Computed values

When monoclinic Zn3SSeTe (0 1 0) [Cm] (4.1 Å thin film) is calculated with PBE+D3(BJ) (remark: doubtful: it includes the strain energy of another functional's geometry), the γ_surf is 0.42 J m⁻².

We ran DFT-PBE on the (11-20) surface of Mg2CdZn2S5 [R3m] (7.9 Å film) and found that its ionization potential is 6.09 eV.

When gallium phosphide (1 1 0) (17.3 Å thin film) is calculated with GLLB-SC, the computed smallest direct gap is 2.516 eV. Measurements on bulk GaP (F-43m) find a smallest direct gap of 2.9 eV (extrapolated to 0 K, photoconductivity).

When Hf incorporated on the Ti sublattice (next to 3 Ge and 7 Si) in monoclinic ordered TiGe0.5Si1.5 [C2] (1 out of 12) is calculated with optB88-vdW, the DOS within ~0.4 eV of EF is 0.360 states/eV per atom.

We ran PET-OMat-S (machine-learned potential) on trigonal CoPtNi [P3m1] and found that its formation energy per atom is 0.00 eV/atom.

When orthorhombic GaAl2P3 (0 1 0) [Imm2] (11.6 Å thin film) is calculated with DFT-PBEsol, the E_vac − E_CBM is 4.41 eV.

When cubic Rb2SbCl6 [Fm-3m] is calculated with DFT-PBEsol, the average volume per atom is 28.7 Å³ per atom. Experimentally, Rb2SbCl6 (Fm-3m) has a volume of 28.96 Å³/atom (293 K, diffraction).

We ran PBEsol+D3(BJ) on Cl incorporated on the O sublattice (site 1 of 6) in trigonal MgZn5O6 [P3m1] (1 out of 24) (remark: doubtful: it includes the strain energy of another functional's geometry) and found that its energy of substitution is 3.15 eV.

We ran PBE0@PBE on the (010) surface of GaBAl2As2Sb2 [Cm] (10.0 Å film) and found that its E_vac − E_CBM is 3.82 eV.

When the (100) surface of tetragonal SrHfO3 [I4/mcm] (8.6 Å film) is calculated with DFT-PBE, the E_vac − E_CBM is 1.76 eV.

We ran revPBE+D3(BJ) on Al2NAs [P-4m2] and found that its DOS within ~0.4 eV of EF is 0.196 states/eV per atom.

We ran PBE+D3(BJ) on a nanosheet of rhombohedral aluminum antimonide [R-3m] (1 layer thick) and found that its formation energy per atom is 0.29 eV/atom.

We ran DFT-PBE on orthorhombic W3GeSi5 (0 1 0) [Fmm2] (20.7 Å thin film) and found that its γ_surf is 2.31 J m⁻².

We ran PBEsol0 on trigonal ordered GaSb0.25As0.75 [P3m1] and found that its computed width of the largest electronic gap close to EF is 0.861 eV and its computed E_gap (HOMO-LUMO) is 0.861 eV. In experiments on GaSb0.25As0.75 (alloy, F-43m), the band gap is 1.08 eV (film, 300 K, photoemission).

We ran PBE0@PBE on orthorhombic hafnium silicate (0 1 0) [Cmmm] (13.0 Å thin film) and found that its E_vac − E_CBM is 4.78 eV.

We ran DFT-r2SCAN on C incorporated on the N sublattice (next to 2 Ta and 4 W) in orthorhombic TaWN2 [Pmm2] (16.7% C-doped) and found that its cell parameter a is 2.864 Å, its length of lattice vector b is 8.736 Å, its lattice constant c is 5.039 Å, its average distance from the impurity site to the 6 nearest atoms is 2.199 Å and its volumetric strain based on volume per atom is 0.399 %.